Task: estimate the HSEsol result for chalcopyrite AgInS2 in I-42d.
Answer: volume per atom 23.9 Å^3/atom
In experiments on it, the volume is 24.16 Å³/atom (diffraction).

Q: What does PBE0 give for γ′-trinickel aluminide?
A: The Debye characteristic temperature is 515 K.
In the lab, it shows a Debye temperature of 360 K (X-ray diffraction).

Task: estimate the LAK result for the lanthanum germanide La5Ge3 in P6_3/mcm.
Answer: lattice parameter a 9.137 angstrom and unit-cell parameter c 7.123 angstrom
Experiment gives it a = 8.96, c = 6.8 Å (hexagonal).

Task: estimate the PBEsol result for palladium(II) iodate in Pbca.
Answer: lattice parameter a 5.691 angstrom, lattice constant b 6.002 angstrom and unit-cell parameter c 15.159 angstrom
In the lab, Pd(IO3)2 (Pbca) shows a = 5.839, b = 6.037, c = 15.071 Å (293 K, diffraction, on the paper's own axes).

Q: What does PBE give for Cs2CdGe3S8 in P212121?
A: The volume per atom is 32.1 Å^3/atom.
As measured, it has a volume of 28.32 Å³/atom (293 K, diffraction).

Task: estimate the PBE0 result for Tl4Nb2S11 in P-1.
Answer: calculated minimum direct band gap 2.81 eV

Q: What does r2SCAN give for B2 caesium auride?
A: The lattice parameter a is 4.274 angstrom.
Experiment gives it a = 4.258 Å (293 K, diffraction).

Q: What does r2SCAN+D3 give for cadmoindite (cadmium thioindate)?
A: The lattice parameter a is 10.867 angstrom.
Measurements on it find a = 10.819 Å (spinel).

Task: estimate the LAK result for γ-copper monobromide.
Answer: TO(Γ) frequency 116 1/cm
In the lab, it shows a zone-centre TO phonon of 121 cm⁻¹ (zinc blende, 190 K, Raman).

Q: What does SCAN give for rhombohedral chromic bromide?
A: The volume per atom is 27.7 Å^3/atom.
When CrBr3 (R-3) is measured, the volume is 25.74 Å³/atom (diffraction).

Task: estimate the HSE06 result for berthierite (FeSb2S4) in Pnma.
Answer: calculated E_g 1.97 eV

Task: estimate the PBEsol result for Na3MoO4Cl in P4/nmm.
Answer: ΔH_f -2.04 eV atom⁻¹